First-principles data

r²SCAN predicts that orthorhombic YSc₄InN₆ (yttrium scandium indium nitride) (No. 38) (+2.4% biaxial strain parallel to (001), zero out-of-plane strain) (remark: doubtful) has an E_strain of 16.55 meV/atom.
RPBE gives cubic Cs₂AgLaCl₆ (cesium silver lanthanum chloride) (No. 225) a shear modulus (VRH average) of 6.11 GPa, an E_VRH of 16.70 GPa, a c11 of 29.46 GPa, a c12 of 16.64 GPa and a c44 of 5.91 GPa.
GGA-PBE gives cubic PZO a theoretical density of 7.835 g cm⁻³ and a unit cell dimension a of 4.187 Å. In experiments on it, the density is 7.9826 g/cm³ (cubic perovskite, 520 K, X-ray density from lattice constant) and a = 4.16 Å (cubic perovskite, paraelectric, 523 K).
PBE+D3(BJ) gives ZrTiSe4 (P-4m2) (at 2 GPa) a cell volume per atom of 21.6 A^3/atom. In experiments on ZrTiSe4 (P2/m) at ambient pressure, the volume is 23.13 Å³/atom (diffraction).